Calculated properties

formula	symmetry	system	method	remark	result	measured
Cr2 Se3	P3̄1c, no. 163	(0001) plane strained biaxially by +3%	r2SCAN meta-GGA	-	strain along the (0001) plane normal -2.255 %	-
Pb2Mg2SSe3	P4mm	+1.5% biaxial strain in the (110) plane	r2SCAN meta-GGA	-	CBM effective mass 0.43 m₀	-
Al2 N4 Sn1 Zn1	Cm, no. 8	-	DD-r2SCANH	-	calculated Eg 3.18 eV	-
Ag4 Al2 Ga1 In1 S8	Amm2, no. 38	-	HSE06 hybrid DFT	-	calculated Eg 2.09 eV	-
Mo1 O6 Pb3	C2/m, no. 12	(001) plane strained biaxially by -2%	WC	-	mh* (harmonic average over directions) 0.606 m₀	-
Au1 Ba1 Si1 Zn2	I4mm, no. 107	-	r2SCAN+rVV10	doubtful: it includes the strain energy of another functional's geometry	formation energy per atom -0.46 eV/atom	-
MgV2S4	Fd-3m	spins parallel	DFT (PBEsol)	-	volume 18.5 Å3/atom	-
C₅₄H₅₈Ge₂	P1̄, no. 2	-	PBE0	-	calculated smallest direct gap 1.669 eV	-
Ba2 Pb1 Te3	P3̄m1, no. 164	(0001) plane strained biaxially by -1%	TPSS	-	calculated Eg 1.86 eV	-
Ag1 Al2 Cu2 Pt3	Pmmm, no. 47	-	EAM (force field)	doubtful: it relaxed to a cell whose proportions differ from the given one's by over 8%	min. optical phonon freq. at Γ (imag. as negative) 77.71 1/cm	-
B3 N5 Sc2	I4̄m2, no. 119	-	DFT (PBEsol)	-	min. optical phonon freq. at Γ (imag. as negative) -153.9 1/cm	-
Pt7 Ta1	C2/m, no. 12	-	HSE06 hybrid DFT	-	calculated Eg 0.00 eV	-
Ce1 Cu2 Si2	I4/mmm, no. 139	-	r2SCAN meta-GGA	-	volume 16.1 Å3/atom	volume = 16.59 Å³/atom (198 K, diffraction)
Cd1 Se3 Zn2	P3m1, no. 156	-	DFT (PBEsol)	-	density 5.466 g/cm3; mean nearest-neighbor separation 2.471 Å; unit cell dimension a 4.084 Å; c lattice constant 10.10 Å; average distance from the Se site to its 4 nearest neighbors 2.512 Å	-
Al2 Cd2 Se3 Te2	P3̄m1, no. 164	+3% biaxial strain in (0001), no Poisson relaxation	r2SCAN+D3(BJ)	-	total energy per atom referenced to zero strain 15.35 meV atom⁻¹; mean biaxial stress (tension positive) 2.972 GPa	-
La2 Li1 Mg4 Pt1	Amm2, no. 38	-	r2SCAN+SOC	-	density of states within about 0.2 eV of the Fermi energy 0.554 states/eV per atom	-
B1 Cu1 S2	P2₁, no. 4	-	HSE06 hybrid DFT	-	d_min(Cu–first shell) 2.295 Å; maximum first-shell bond length around copper 2.791 Å	-
La1 Na2 Se4 Y1	P2/m, no. 10	-	PET-MAD-S 1.6 (machine-learned potential)	-	volume 26.9 Å3/atom	-
ZnCuSn2O6	R3	-	r2SCAN meta-GGA	-	magnetization M 0.10 μB per atom	-
Ca2 N1 P1 Pb1	P4/mmm, no. 123	-	SevenNet-l3i5 (machine-learned potential)	-	formation energy per atom -0.50 eV/atom	-
La3AuN3	P4/mmm	+1.5% uniaxial strain along [100]	HSE03+SOC	-	calculated Eg 0.00 eV	-
Al4 Co3 Ni1	P3m1, no. 156	-	HSE12	-	magnetization M 0.66 μB per atom	-
As2 Cd1 Rb4	R3̄m, no. 166	-	GW (G₀W₀@HSE06)	-	calculated smallest direct gap 1.743 eV	-
W1 Zn2 Zr5	I4/mmm, no. 139	-	DFT (PBEsol)	-	compression modulus 117 GPa	-